Calculated properties

hybrid DFT (HSE06) predicts that the Ag1 Cu5 (110) surface (P4/mmm) (7.5 Å film) has a computed bandgap energy of 0.0 eV.
DFT (r2SCAN) gives neutral palladium on the copper site (5-fold site) in Cu3 Ge4 La2 Pd1 (P4̄m2) (30-atom cell) a mean outward relaxation of the nearest neighbours around the defect of 0.055 angstrom and a greatest distance moved by any host atom of 0.064 angstrom.
DFT (LDA) predicts that Ag1 As4 Cu7 Sr2 (Pm) (middle pair) has a near-Fermi-level density of states (DOS, window half-width ≈ 0.4 eV) of 0.246 states/eV per atom.
DFT-PBEsol predicts that cubic perovskite LaAlO₃ has a volume of 11 A^3/atom. As measured, it has a volume of 11.08 Å³/atom (diffraction).
DFT (r2SCAN) gives S5 Ta2 (C2/c) a volume of 22 A^3/atom.
MACE-MPA-0 (machine-learned potential) gives Rh8Ni (I4/mmm) a softest optical mode frequency at q = 0 (negative if unstable) of 127.8 1/cm.
DFT (r2SCAN) gives Ga2 In3 N6 Sc1 (P1) a computed bandgap energy of 1.3 eV.
SevenNet-0 (machine-learned potential) gives Cr1 Hf2 N4 Ti1 (I4̄m2) a softest optical mode frequency at q = 0 (negative if unstable) of 59.36 1/cm.
DFT (r2SCAN) predicts that the Au2 Ga1 Sc1 Zn2 (101̄0) surface (P3̄m1) (11.6 Å film) has a surface formation energy of 1.1 J m⁻².
DFT-PBEsol gives the As1 Au1 La1 (112̄0) surface (P3m1) (6.6 Å film) a workfunction of 3.6 eV.
DFT-PBEsol gives the S3 Sr2 Y1 (112̄0) surface (P3̄m1) (8.1 Å film) a near-Fermi-level density of states (DOS, window half-width ≈ 0.2 eV) of 0.318 states/eV per atom.
hybrid DFT (HSE06) gives a substitutional calcium impurity at the indium site in In1 Si1 Te3 (P3̄1m) (1 in 6) a computed largest eigenvalue gap in the neighborhood of the Fermi level of 1.083 eV and a computed highest occupied to lowest unoccupied eigenvalue gap of 0.000 eV.
hybrid DFT (HSE06) gives the Fe3 Ir8 (100) surface (C2/m) (4.1 Å film) a computed bandgap energy of 0.0 eV.
DFT (r2SCAN) gives Ag1 Al1 Pt1 Ru1 (F4̄3m) a cell parameter a of 6.190 angstrom.
DFT (r2SCAN) predicts that the HgC₄N₂H₄Br₂ (100) surface (C2/m) (6.0 Å film) has an electron affinity of 3.9 eV.
SCAN+rVV10 gives a two-dimensional (2D) nanosheet of Sc2 Se3 (P3̄m1) (3 layers) an ionization potential (IP) of 6.6 eV.
DFT (r2SCAN) predicts that the Mo1 Pd12 (001) surface (Im3̄) (7.3 Å film) has a workfunction of 4.9 eV.
DFT (r2SCAN) gives Mg3CdZn2Te6 (Cm) a cell parameter a of 19.64 angstrom, a unit-cell parameter b of 4.489 angstrom and a unit-cell parameter c of 9.019 angstrom.
DFT (LDA) gives the Ba5 Bi5 Ga2 (110) surface (C2/m) (4.5 Å film) a near-Fermi-level density of states (DOS, window half-width ≈ 0.2 eV) of 0.419 states/eV per atom.
DFT (r2SCAN) predicts that neutral chromium on the magnesium site in Cr3 Ga1 Mg2 S8 (R3̄m) (28-atom cell) (remark: not the ground state) has a mean outward relaxation of the nearest neighbours around the defect of -0.041 angstrom and a greatest distance moved by any host atom of 0.043 angstrom.
HISS predicts that the (100) surface of Nb5In2 (C2/m) (9.9 Å film) (remark: doubtful: it includes the strain energy of another functional's geometry) has a surface formation energy of 2.2 J m⁻².
optPBE-vdW gives a substitutional iron impurity at the zinc site in zinc-blende ZnO (1 in 16) a substitutional energy of 1.2 eV.
MACE-MPA-0 (machine-learned potential) gives a substitutional germanium impurity at the gallium site in Ga1 Mn3 (P2₁/m) (1 in 8) (remark: doubtful) a substitutional energy of -0.1 eV.
PET-OMAD-S (machine-learned potential) predicts that a neutral Mg-on-Ag antisite in Mg3Y3Ag2Zn (P31m) (27-atom cell, from the pure elements) has an E_f of 0.9 eV.
DFT (LDA) gives the Ag3 Mn1 S4 (100) surface (I4̄2m) (8.4 Å film) a near-Fermi-level density of states (DOS, window half-width ≈ 0.2 eV) of 0.318 states/eV per atom, a spin polarization ratio near the Fermi energy of 93.13 % and a largest single-site spin moment (m_max) of 2.867 μB.
r2SCAN+rVV10 predicts that the (110) surface of CrIr5 (P4/mmm) (3.8 Å film) has a computed bandgap energy of 0.0 eV.
MACE-MPA-0 (machine-learned potential) gives a substitutional antimony impurity at the iron site in Al6 Fe1 (Cmcm) (1 in 4) a substitutional energy of 3.9 eV.
DFT (r2SCAN) gives the Co1 Ni3 (112̄0) surface (P6̄m2) (3.7 Å film) a computed bandgap energy of 0.0 eV.
PET-OMat-S (machine-learned potential) predicts that a substitutional phosphorus impurity at the germanium site (site 3 of 10) in C1 Ge10 Si5 (Pm) (1 in 20) has a substitutional energy of -0.2 eV.
PET-MAD-S 1.6 (machine-learned potential) gives the (001) surface of SrIrSi (P213) (6.4 Å film) a surface formation energy of 1.3 J m⁻².
hybrid DFT (HSE06) predicts that ordered Sr₂Al₀.₅Ga₀.₅Te₄ (Pm) has a near-Fermi-level density of states (DOS, window half-width ≈ 0.4 eV) of 0.048 states/eV per atom.
DFT-PBEsol gives rock-salt GaP (Fm-3m) a near-Fermi-level density of states (DOS, window half-width ≈ 0.2 eV) of 0.528 states/eV per atom and a mean Fermi speed of 8.391 10⁵ m/s.